Within r²SCAN+D3(BJ), SnHfS₃Se in P3m1 is found to have an average volume per atom of 23.4 Å^3/atom.

Within GGA-PBEsol, Cu₂PF in R3̄m is found to have an average volume per atom of 12.2 Å^3/atom.

Within PET-MAD-S 1.6 (machine-learned potential), LaOH in Fddd (at 3 GPa) is found to have an average volume per atom of 16.7 Å^3/atom.

ordered Cd₀.₄Zn₀.₆S in R3m (+3.6% biaxial strain in the (0001) plane) was studied in PET-OMAD-S (machine-learned potential), where its average volume per atom equals 22.3 Å^3/atom.

Within PBE+D3, GaCaSiH in P3m1 is found to have an average volume per atom of 16.9 Å^3/atom. Experiment gives it a volume of 17.26 Å³/atom (diffraction).

Within PET-MAD-S 1.6 (machine-learned potential), PtSb in F4̄3m is found to have an average volume per atom of 26.9 Å^3/atom. When PtSb (P63/mmc) is measured, the volume is 20.10 Å³/atom (diffraction).

Within optB88-vdW, tungsten pentoxide (W₂O₅) in Cmmm (+1% biaxial strain in the (001) plane) is found to have an average volume per atom of 13.2 Å^3/atom.

Al₂GaInP₄ in Pmm2 was studied in GFN1-xTB (tight binding), where its average volume per atom equals 22.7 Å^3/atom.

Within PBE+D3(BJ), α-lead(II) oxide in P4/nmm is found to have an average volume per atom of 20.3 Å^3/atom. When it is measured, the volume is 19.64 Å³/atom (2 K, diffraction).

Within r²SCAN+D3(BJ), rock-salt NaBr in Fm-3m (+1.5% biaxial strain in the (111) plane) is found to have an average volume per atom of 26.0 Å^3/atom. When unstrained NaBr (Fm-3m) is measured, the volume is 26.65 Å³/atom (305 K, diffraction).

Within GGA-PBE, ordered Ta₀.₇₅Nb₀.₂₅C in Pmm2 (+1.5% uniaxial strain along [001]) is found to have an average volume per atom of 11.7 Å^3/atom.

Within GFN1-xTB (tight binding), omega-phase titanium is found to have an average volume per atom of 18.2 Å^3/atom. When Ti (P63/mmc) is measured, the volume is 17.66 Å³/atom (diffraction).

Within PET-OMat-S (machine-learned potential), Mn₂SrSb₂ in P3̄m1 (remark: not the ground state; doubtful: it relaxed to a cell whose proportions differ from the given one's by over 8%) is found to have an average volume per atom of 28.9 Å^3/atom.

Within PET-OMAD-S (machine-learned potential), WC-type vanadium nitride is found to have an average volume per atom of 8.3 Å^3/atom. As measured, VN (Fm-3m) has a volume of 8.82 Å³/atom (293 K, diffraction).

CaFeO2 in P4/mmm was studied in DFT-LDA, where its average volume per atom equals 10.8 Å^3/atom. As measured, it has a volume of 12.69 Å³/atom (diffraction).

MoHfO₅ in I4mm was studied in CHGNet 0.3.0 (machine-learned potential), where its average volume per atom equals 19.4 Å^3/atom.

Within GGA-PBEsol, PbAg₂Te₃ in Cc is found to have an average volume per atom of 33.4 Å^3/atom.

Within MACE-MPA-0 (machine-learned potential), NbCrSnSrO₆ in F4̄3m (remark: not the ground state) is found to have an average volume per atom of 12.9 Å^3/atom.

Within MACE-MPA-0 (machine-learned potential), ordered Ge₀.₅Si₀.₅O₂ in C2 (+0.8% biaxial strain in the (001) plane) is found to have an average volume per atom of 16.8 Å^3/atom.

Mo₂Nb₂Ge₃Si₅ in Amm2 was studied in MACE-MPA-0 (machine-learned potential), where its average volume per atom equals 14.7 Å^3/atom.

Within PET-OMat-S (machine-learned potential), ReMgSrBaO₆ in F4̄3m (-1.5% uniaxial strain along [001]) is found to have an average volume per atom of 13.1 Å^3/atom.

NbTiSr₂O₆ in I4/m (+2% biaxial strain in the (001) plane) was studied in GGA-PBE, where its average volume per atom equals 13.2 Å^3/atom.

GaYP2 in P3m1 was studied in GGA-PBE, where its average volume per atom equals 26.1 Å^3/atom.

Within PBE+D3, wurtzite aluminum nitride in P6₃mc is found to have an average volume per atom of 10.5 Å^3/atom. Experimentally, AlN (P63mc) has a volume of 10.43 Å³/atom (diffraction).